BeTe [P42/mnm] / HSE06 / calculated band gap 2.6 eV [measured: BeTe (F-43m): band gap 2.8 eV]
BiGa3Te6 [R3m] / rVV10 / calculated band gap 0.0 eV
Sr₄As₂BrI [R3̄m, No. 166] / mBEEF / calculated band gap 2.2 eV
CrPt2Ni2 [C2/m] / PBEsol+DMFT (remark: not the ground state) / calculated band gap 0.0 eV
Mo₄Ir₃Rh [I4/mmm, No. 139] / BLYP / calculated band gap 0.0 eV
ZnCdP₄ [Pc, No. 7], +4.5% shear strain between [010] and [001] / HSE06 / calculated band gap 2.1 eV
chalcopyrite silver thioaluminate [I4̄2d, No. 122], +2.4% biaxial strain in the (001) plane, other dimensions held / PBEsol+D3(BJ) / calculated band gap 1.9 eV [measured: unstrained AgAlS2 (chalcopyrite, I-42d): band gap 3.13 eV]
TiNi₂Si₂ [Fmmm, No. 69] / HSE06 / calculated band gap 0.0 eV
BaScAu₂ [P4/mmm, No. 123] / HSE12s+SOC / calculated band gap 0.0 eV
Sc6AlN7 [I4/mmm] / HSE06 / calculated band gap 1.0 eV
Ga₄AlP₃As₂ [R3m, No. 160] / HSE06 / calculated band gap 2.0 eV
NbRu2Pt [P4/mmm], +1.12% shear strain between [100] and [001] / HSE06 / calculated band gap 0.0 eV
SnPbGe₂ [Pmc2₁, No. 26], +0.8% biaxial strain in the (001) plane / AM05+SOC / calculated band gap 0.0 eV
Re₂S₂TeSe [Imm2, No. 44] / HSE06 (remark: doubtful) / calculated band gap 0.5 eV
tricalcium dibismuthide (Ca₃Bi₂) [P3̄m1, No. 164] / PBE0 / calculated band gap 1.4 eV
ScSb3Se4Te2 [Pm] / r²SCANh / calculated band gap 1.0 eV
CsRbTe [P4₂/mmc, No. 131] / TASK / calculated band gap 4.1 eV
Rb₂AuCuSe₂ [C2/m, No. 12], on the lattice of Rb2AuCuTe2 / B1WC / calculated band gap 2.4 eV
Al₃Ru₂ [P3̄m1, No. 164] / HSE06 / calculated band gap 0.0 eV
HfTiIr2Au2Ga2 [P-4m2] / PBEsol+DMFT / calculated band gap 0.0 eV
Cs2TlPO4 [Imm2] / DD-r²SCANH / calculated band gap 6.6 eV
Cd₂SeS [P4̄m2, No. 115], 1 + 1 superlattice / HSE06 / calculated band gap 1.8 eV
Ru₂AgCu₅ [P4/mmm, No. 123] / r²SCAN+SOC / calculated band gap 0.0 eV
InAlO3 [R3m], -3.6% biaxial strain in the (11-20) plane, other dimensions held / LDA / calculated band gap 2.6 eV
silver bismuth tungstate (AgBiW₂O₈) [I4̄, No. 82] / TASK / calculated band gap 3.0 eV
CsAuS [Cmcm] / PBEsol+D3 / calculated band gap 1.8 eV
wolframite InTaO4 [P2/c], +6.75% shear strain between [100] and [010] / DD-r²SCANH / calculated band gap 6.2 eV
discandium carbide (Sc₂C) [P3̄m1, No. 164], +1% biaxial strain in the (0001) plane / HSE06 / calculated band gap 0.0 eV
wurtzite-stannite Cu₂CdSiS₄, +1.5% uniaxial strain along [010] / evGW@r²SCAN (remark: doubtful: the differences between the cells may be largely numerical noise or rounding) / calculated band gap 2.1 eV [measured: unstrained Cu2CdSiS4 (wurtz-stannite, Pmn21): band gap 2.45 eV (300 K, indirect)]
Ca₂RuIrGaSi [Pmm2, No. 25] / PBEsol / calculated band gap 0.0 eV
InGa₃N₄ [R3m, No. 160], +2.25% shear strain between [1-100] and [11-20] / GW (G0W0 from r²SCAN) / calculated band gap 1.6 eV [measured: InGa3N4 (alloy, P63mc): band gap 2.55 eV (film, 105 nm, 295 K, optical transmission)]
InGa₃As₂Sb₂ [R3m, No. 160], on the lattice of InAl3As2Sb2 / PBEsol / calculated band gap 0.0 eV